Calculated properties

InGaSb2 (P3m1) by GGA-PBEsol => ρ_calc 5.632 g/cm3, average nearest-neighbour interatomic distance 2.697 Å, lattice parameter a 4.452 Å, c-axis lattice parameter 7.353 Å, mean distance d_avg of the 4 nearest atoms from the Sb site 2.738 Å
rhombohedral KTaO3 (R-3) by GGA-PBE => ρ_calc 5.644 g/cm3, average nearest-neighbour interatomic distance 2.095 Å, lattice parameter a 5.494 Å, c-axis lattice parameter 18.10 Å, mean distance d_avg of the 6 nearest atoms from the K site 2.770 Å [experiment: KTaO3 (cubic perovskite, Pm-3m): density 7.012 g/cm³]
tetragonal CuZn2InSe4 (I-42m) by GGA-PBE => ρ_calc 5.287 g/cm3, average nearest-neighbour interatomic distance 2.479 Å, lattice parameter a 5.808 Å, c-axis lattice parameter 11.64 Å, mean distance d_avg of the 4 nearest atoms from the In site 2.638 Å
Cr6BSnSi (P-6) by GGA-PBEsol => ρ_calc 7.329 g/cm3, average nearest-neighbour interatomic distance 2.275 Å, lattice parameter a 6.448 Å, c-axis lattice parameter 2.955 Å, average distance from the Cr site to the atoms in its nearest-neighbour shell 2.524 Å
trigonal Co2Ag2AlBi (P3m1) by GGA-PBE => ρ_calc 8.508 g/cm3, average nearest-neighbour interatomic distance 2.539 Å, lattice parameter a 4.058 Å, c-axis lattice parameter 7.796 Å, mean distance d_avg of the 4 nearest atoms from the Bi site 2.838 Å
rhombohedral TiTe2 (R3m) by rev-vdW-DF2 => ρ_calc 6.204 g/cm3, average nearest-neighbour interatomic distance 2.787 Å, lattice parameter a 3.741 Å, c-axis lattice parameter 20.07 Å, mean distance d_avg of the 6 nearest atoms from the Ti site 2.790 Å [experiment: TiTe2 (P-3m1): density 6.28 g/cm³]
tetragonal BaMgVO4 (I4mm) by DFT-LDA => ρ_calc 4.897 g/cm3, average nearest-neighbour interatomic distance 2.010 Å, lattice parameter a 3.763 Å, c-axis lattice parameter 13.25 Å, mean distance d_avg of the 9 nearest atoms from the Mg site 2.508 Å
trigonal In2YAlN4 (P3m1) by GGA-PBE => ρ_calc 5.461 g/cm3, average nearest-neighbour interatomic distance 2.085 Å, lattice parameter a 3.530 Å, c-axis lattice parameter 11.31 Å, mean distance d_avg of the 4 nearest atoms from the Y site 2.210 Å
Sn3CGe2 (P3m1) by GGA-PBEsol => ρ_calc 5.882 g/cm3, average nearest-neighbour interatomic distance 2.419 Å, lattice parameter a 4.063 Å, c-axis lattice parameter 10.14 Å, average distance from the Sn site to the atoms in its nearest-neighbour shell 2.490 Å
tetragonal Sr2IrSnO6 (P4/mmm) by GGA-PBEsol => ρ_calc 7.513 g/cm3, average nearest-neighbour interatomic distance 2.154 Å, lattice parameter a 3.982 Å, c-axis lattice parameter 8.113 Å, mean distance d_avg of the 6 nearest atoms from the Ir site 1.995 Å
tetragonal PbTi2SiO6 (P4mm) by r2SCAN meta-GGA => ρ_calc 5.236 g/cm3, average nearest-neighbour interatomic distance 1.909 Å, lattice parameter a 5.253 Å
orthorhombic BaO2 (Pnma) by r2SCAN meta-GGA => ρ_calc 5.629 g/cm3, average nearest-neighbour interatomic distance 1.820 Å, lattice parameter a 8.598 Å, cell parameter along the b axis 5.367 Å, c-axis lattice parameter 4.330 Å, shortest Ba–X distance (X any atom) 2.501 Å [experiment: BaO2 (tetragonal, I4/mmm): density 5.43 g/cm³]
TiMoCoNi (F-43m) by GGA-PBE => ρ_calc 8.343 g/cm3, average nearest-neighbour interatomic distance 2.566 Å, lattice parameter a 5.926 Å, mean distance d_avg of the 8 nearest atoms from the Ni site 2.566 Å
B2 RuAl (Pm-3m) by DFT-LDA => ρ_calc 8.216 g/cm3, average nearest-neighbour interatomic distance 2.562 Å, lattice parameter a 2.958 Å, mean distance d_avg of the 8 nearest atoms from the Al site 2.562 Å [experiment: density 7.95 g/cm³ (B2), a = 2.992 Å (diffraction)]
hexagonal LaIr3B2 (P6/mmm) by r2SCAN meta-GGA => ρ_calc 14.64 g/cm3, lattice parameter a 5.574 Å, c-axis lattice parameter 3.108 Å, mean distance d_avg of the 4 nearest atoms from the Ir site 2.237 Å [experiment: a = 5.546, c = 3.115 Å (300 K, powder XRD)]
tetragonal AlInGaN3 (I4mm) by GGA-PBE => ρ_calc 6.259 g/cm3, average nearest-neighbour interatomic distance 2.016 Å, lattice parameter a 2.962 Å, c-axis lattice parameter 15.33 Å, mean distance d_avg of the 6 nearest atoms from the Al site 2.214 Å